Calculated properties

We ran MS2 on the Mo-Al compound Mo$_{2}$Al (P-3m1) and found that its volume is 15 Å^3/atom.
When PtPdNi2Si2 (P4mm) is calculated with WC, the volume is 13 Å^3/atom.
When Sn$_{3}$Si$_{7}$ (tin silicide) (I-4m2) (under 1.5 GPa) is calculated with GFN1-xTB (tight binding), the volume is 24 Å^3/atom.
We ran TM on α-Sn ((001) in-plane biaxial strain of -2.4%) and found that its volume is 34 Å^3/atom. When unstrained Sn (Fd-3m) is measured, the volume is 34.19 Å³/atom (diffraction).
When GeSi$_{3}$ (P-6m2) ((0001) in-plane biaxial strain of -2%) is calculated with DFT (r2SCAN), the volume is 20 Å^3/atom.
We ran rSCAN on Ba2AsCl (P4/mmm) and found that its volume is 36 Å^3/atom.
We ran HISS on CdHg$_{4}$SSe$_{4}$ (I-4m2) and found that its volume is 28 Å^3/atom.
We ran SevenNet-0 (machine-learned potential) on RbK2NbO4 (I-42m) and found that its volume is 23 Å^3/atom.